Simulation summary

Formula; Symmetry; Functional; Volume [Å³ per atom]; measured
orthorhombic Sc3Si3H2; Cmcm; DFT (PBEsol); 13.3; -
rhombohedral Li6Al5H5; R-3m; r2SCAN+rVV10; 11.1; -
orthorhombic La2Ge2NH; Amm2; r2SCAN meta-GGA; 20.5; -
HgC2O2F3; P-1; r2SCAN+rVV10; 13.5; HgC2O2F3 (C2/c): volume = 14.75 Å³/atom (diffraction)
GaPBr4Cl4; P-4m2; r2SCAN+D4; 29.9; -
orthorhombic RaHgS2; Cmc21; vdW-DF-cx; 30.0; -
NaMgNbO4; P3; r2SCAN meta-GGA; 11.6; -
Zr4PSBr4; P-3m1; vdW-DF3-opt2; 23.0; -
monoclinic Sr3ZnSi2O8; C2/c; r2SCAN meta-GGA; 12.8; -
tetragonal HfVSi; P4/nmm; r2SCAN meta-GGA; 15.8; -
hexagonal LiAc3Bi5; P63/mcm; r2SCAN+rVV10; 32.4; -
orthorhombic TlVO3; Pbcm; r2SCAN meta-GGA; 16.7; -
hexagonal CsTlSe; P63mc; r2SCAN meta-GGA; 40.7; -
SnF2; Ama2; r2SCAN meta-GGA; 18.1; SnF2 (P212121): volume = 18.11 Å³/atom (diffraction)
Na7Cd; Fm-3m; DFT (PBE); 33.5; -
rhombohedral BaSrTi2O6; R3m; r2SCAN meta-GGA; 12.5; -